First-principles data

compound  space group  case  method  remark  result  experiment
Ge1 O4 Si1  C2, monoclinic  at a pressure of 12 GPa  GGA-PBE  -  atomic volume 12 A^3/atom  -
Al1 As1 In1 Sb1  R3m, rhombohedral  -  GGA-PBEsol  without LO-TO splitting  highest Γ-point phonon frequency 343 cm-1  -
Cd1 Mg2 O4 Zn1  P3m1, trigonal  at a pressure of 3 GPa  LDA  -  theoretical E_g 1.0 eV  -
Ba1 Fe2 Hf1 O6  R32, rhombohedral  -  PET-OMat-S (machine-learned potential)  not the ground state  frequency of the lowest Γ-point optical mode (negative values denote imaginary frequencies) -237.0 cm-1  -
calcium hafnate  Pm-3m, cubic  at the lattice parameters of CaTiO₃  GGA-PBE  -  m_h* (harmonic average over directions) 0.539 m0  -
Cs1 S6 Te2  R-3m, rhombohedral  -  rSCAN  -  density of electronic states g(E) within roughly 0.4 eV on either side of the Fermi level 0.448 states/eV per atom  -
Ca2NCl  P-3m1  -  GGA-PBE  -  E_form -1.5 eV atom⁻¹  -
Pt2Au2CdGe  P-6m2  -  GGA-PBE  -  unit-cell edge length a 4.625 angstrom; lattice parameter c 5.631 angstrom; crystal density 15.43 g/cc; average nearest-neighbor distance 2.717 angstrom; shortest center-to-vertex distance in the Cd coordination polyhedron 2.670 angstrom; maximum distance from Cd to its first-shell neighbors 3.018 angstrom  -
In1 N2 Y1  R-3m, rhombohedral  -  r²SCAN  -  theoretical E_g 2.2 eV  -
C1 N1 Ni8  P4/mmm, tetragonal  -  r²SCAN  -  density of electronic states g(E) within roughly 0.2 eV on either side of the Fermi level 1.225 states/eV per atom; spin polarization near the Fermi level -62.00 %; maximum local spin moment 0.813 μB  -
Ba2 Li2 Mg2 O5  P-3m1, trigonal  -  GGA-PBE  doubtful  m_h* (harmonic average over directions) 1.022 m0  -
In1 O3 Sc1  P6₃/mmc, hexagonal  at the lattice parameters of ScGaO₃  rSCAN  -  theoretical lowest direct band-gap energy E_dir 3.514 eV  -
Nb1 S7 Se1 W3  P3m1, trigonal  [11-20] axis strained uniaxially by +1.6%  r2SCAN+D3(BJ)  -  unit-cell edge length a 3.226 angstrom; lattice parameter c 24.73 angstrom; crystal density 6.991 g/cc; average nearest-neighbor distance 2.427 angstrom; shortest center-to-vertex distance in the S coordination polyhedron 2.403 angstrom; maximum distance from S to its first-shell neighbors 2.453 angstrom  -
La1 O8 Ta2 Y1  C2, monoclinic  -  MACE-MPA-0 (machine-learned potential)  -  frequency of the lowest Γ-point optical mode (negative values denote imaginary frequencies) 96.61 cm-1  -
Al1 As6 Ga6 Sb1  Cm, monoclinic  -  GGA-PBEsol  doubtful: the gap is so narrow that the bands may be inverted  m_h* (harmonic average over directions) 0.064 m0  -
Nb1 O6 Pb2 Ti1  P4/mmm, tetragonal  [100]–[001] shear strain: +3%  PET-OMat-S (machine-learned potential)  -  total energy per atom referenced to zero strain 2.431 meV per atom; σ_shear 1.952 GPa  -
Cd6 Se5 Te1  R3, rhombohedral  -  PBE0@PBE  -  theoretical lowest direct band-gap energy E_dir 2.115 eV  -
GeZrTa2O8  P-4m2  -  MACE-MPA-0 (machine-learned potential)  without LO-TO splitting  highest Γ-point phonon frequency 652 cm-1  -
Pd2HgAg  C2/m  -1% biaxial strain in the (010) plane  GGA-PBEsol  -  D(E_F) 0.455 states/eV per atom; total energy per atom referenced to zero strain 2.254 meV per atom; average in-plane normal stress (+ tensile, − compressive) -2.313 GPa  -
SnSi4Ge5  I-4m2  -0.5% uniaxial strain along [110]  GGA-PBEsol  -  mean ε_trans 0.143 %  -
O6 Pb2 Sn1 Zr1  Amm2, orthorhombic  (100) plane strained biaxially by -0.75%  GGA-PBEsol  -  electron effective mass 0.32 m0  -
magnesium phosphide  Ia-3, cubic  -  MACE-MPA-0 (machine-learned potential)  -  atomic volume 22 A^3/atom  volume 21.65 Å³/atom (diffraction)
Cd1 Cu1 Te3 Zn1  Imm2, orthorhombic  [010] axis strained uniaxially by +0.5%  GGA-PBE  -  atomic volume 31 A^3/atom  -
Ga1 In1 P2  P3m1, trigonal  at a pressure of 6 GPa  HSE06@PBE  -  theoretical E_g 1.8 eV  Ga1 In1 P2 (phase not stated): band gap 1.83 eV (p-type)